tetragonal TiSe$_2$ in #136 / DFT (PBEsol) / average volume per atom: 21.9 Å³ per atom; vs experimental value: TiSe2 (P-3m1): volume = 21.80 Å³/atom (diffraction)
monoclinic Cl in #14, at 3 GPa / BEEF-vdW (remark: doubtful: it relaxed to a cell whose proportions differ from the given one's by over 8%) / average volume per atom: 25.5 Å³ per atom; vs experimental value: Cl (Cmce) at ambient pressure: volume = 28.86 Å³/atom (113 K, diffraction)
tetragonal CsKRb$_2$Mg$_4$P$_4$ in #107 / hybrid DFT (HSE06) / computed band gap: 2.27 eV
tetragonal ZrRu$_2$Zn in #123 / DFT (r2SCAN) / lowest Γ-point phonon frequency excluding acoustic modes (imaginary reported as negative): 92.82 cm-1
hexagonal W$_2$Ru$_3$Pt$_3$ in #187 / DFT (r2SCAN) / N(E) within ~0.2 eV of E$_F$: 0.646 states/eV per atom
trigonal Na$_2$LiRhH$_6$ in #164 / optB88-vdW / formation enthalpy: -0.38 eV atom⁻¹
tetragonal LaAgMgAl$_4$ in #123, lattice parameters set to LaAgMgIn$_4$ values / hybrid DFT (HSE06) / computed band gap: 0.00 eV
In5P4As in R3m / DFT (r2SCAN) / lowest Γ-point phonon frequency excluding acoustic modes (imaginary reported as negative): 36.65 cm-1 / average lattice thermal conductivity at 300 K: 33.47 W/(m·K) / κ$_L$ perpendicular to c at 300 K: 36.58 W/(m·K) / orientation-averaged phonon thermal conductivity at 300 K for isotopically pure material: 33.62 W/(m·K)
tetragonal FeSn$_2$ in #123 / AM05 / net magnetization: 0.54 μB per atom
orthorhombic Y$_2$ScInN$_4$ in #65 / DFT (PBEsol) / effective mass of electrons: 0.25 m0
La3YO in Pm-3m, at 1.5 GPa / DFT (PBEsol) (remark: without LO-TO splitting) / highest phonon wavenumber at q = 0 (without LO–TO splitting): 310 cm-1
tetragonal Ni$_3$Pd in #139, lattice parameters set to Pt$_3$Pd values / hybrid DFT (HSE06) (remark: doubtful: the run may have ended in a false, metastable or unconverged electronic or spin state) / lowest Γ-point phonon frequency excluding acoustic modes (imaginary reported as negative): 107.3 cm-1
tetragonal HfPS in #129 / SG4 (remark: without LO-TO splitting) / highest phonon wavenumber at q = 0 (without LO–TO splitting): 380 cm-1
Hf5S3Se5Te2 in P3m1, +3% biaxial strain in the (0001) plane / r²SCAN+D3(BJ) / strain energy E$_s$: 18.45 meV/atom / half-trace of the in-plane stress tensor (compression negative): 3.676 GPa
trigonal Rb$_2$SnH$_6$ in #164 / OFR2 / hole effective mass m$_h$* harmonically averaged over directions: 0.908 m0
rhombohedral Ba$_3$Bi$_4$O$_9$ in #155 / DFT (PBEsol) / formation enthalpy: -1.86 eV atom⁻¹
In3AlN2As2 in C2 / SevenNet-0 (machine-learned potential) / formation enthalpy: -0.14 eV atom⁻¹
tetragonal BaZn$_2$AgGe in #107 / PET-MAD-S 1.6 (machine-learned potential) / isotropic shear modulus μ (Hill approximation): 22.54 GPa / E$_{Hill}$: 59.26 GPa / C$_{11}$: 92.12 GPa / C$_{12}$: 20.72 GPa / C$_{13}$: 44.59 GPa / C$_{33}$: 76.17 GPa
monoclinic Mg$_3$Te$_2$S in #9, -0.75% biaxial strain parallel to (001) / DFT (r2SCAN) (remark: without LO-TO splitting) / highest phonon wavenumber at q = 0 (without LO–TO splitting): 321 cm-1
tetragonal MgBeGe$_2$P$_4$ in #82 / DFT (PBEsol) / computed band gap: 1.06 eV
tetragonal MgY$_2$ZrN$_4$ in #121 / mBEEF / computed band gap: 2.51 eV
tetragonal Fe$_2$Co$_3$Mn in #99 / PBEsol+DMFT / long-time d-shell moment in the paramagnet (maximum over sites): 2.958 μ_B / maximum instantaneous local moment of a d shell: 3.297 μ_B
cubic CaYAgZn in #216 / hybrid DFT (HSE06) / computed band gap: 0.00 eV
TaRhRuCu in F-43m / DFT (PBEsol) / formation enthalpy: -0.25 eV atom⁻¹